Computed values

[SG4] tetragonal In5AuSc (space group P4/mmm): density of states N(E) averaged over approximately E_F ± 0.4 eV = 0.463 states/eV per atom
[MACE-MPA-0 (machine-learned potential)] hexagonal gadox (space group P-3m1): E_form = -3.3 eV per atom [experimental value: formation enthalpy -1744 kJ/mol (powder, average of compiled experimental values)]